When CdHgSeTe (P3m1) (-1.5% uniaxial strain along [0001]) is calculated with PBE+D3(BJ) (remark: without LO-TO splitting), the ω_max(Γ) is 175 cm^-1.
We ran DFT (r2SCAN) on HfVO₄ (Cmmm) and found that its calculated bandgap energy is 0.20 eV.
Experiment gives GaTe (C2/m) a volume of 29.94 Å³/atom (diffraction). When hexagonal GaTe (P63/mmc) is calculated with PBE+D3(BJ), the atomic volume is 30.0 A^3/atom.
When ZrTiNiSi₃ (Amm2) is calculated with DFT-PBEsol, the DOS within ~0.2 eV of EF is 0.741 states/eV per atom.
We ran HSE06@PBE on Cs2LiInCl6 (P4/mmm) and found that its calculated Eg^dir is 2.544 eV.
When antimony sulfobromide (Pnma) (under biaxial strain of -1% in the (010) plane) is calculated with PBE+D3(BJ), the longest Sb bond length in the first coordination shell is 2.943 Å and the εzz (z normal to the (010) plane) is 0.484 %.
We ran TPSS on MgLaInO₄ (I4mm) (with the lattice vectors of MgLaYO₄) and found that its average electron effective mass is 0.27 m_e.
We ran PET-MAD-S 1.6 (machine-learned potential) on CsTlClF₂ (Imm2) and found that its ΔHf is -2.16 eV/atom.
We ran PET-OMat-S (machine-learned potential) on Pd₅CoSi₂Ge (Amm2) and found that its atomic volume is 14.3 A^3/atom.
We ran DFT (r2SCAN) on Sc₂GaPAs₂ (P6̄m2) (remark: doubtful: it includes the strain energy of another functional's geometry) and found that its ΔHf is -0.67 eV/atom.
When GaInNSb (P3m1) (at 1 GPa) is calculated with rVV10, the atomic volume is 20.7 A^3/atom.
We ran DFT-PBEsol on ordered Ga₀.₅Al₀.₅P (P4̄m2) (+3% uniaxial deformation along [100]) and found that its strain energy is 6.809 meV atom⁻¹ and its uniaxial tensile stress (negative in compression) is 3.634 GPa.
When Pb₂ZrSnO₆ (P4mm) is calculated with DFT-PBEsol, the ΔHf is -2.03 eV/atom.
When Ge₃In₂O₆ (I4/mmm) is calculated with DFT (r2SCAN), the ΔHf is -0.94 eV/atom.
We ran DFT-PBEsol on thallium bismuth selenide (R3̄m) ((0001) in-plane biaxial strain of +2%, no out-of-plane cell relaxation) (remark: without LO-TO splitting) and found that its ω_max(Γ) is 138 cm^-1.
When an isolated sheet of CrGaS₂I₂ is calculated with RPBE, the maximum atom-resolved spin moment is 3.169 μB.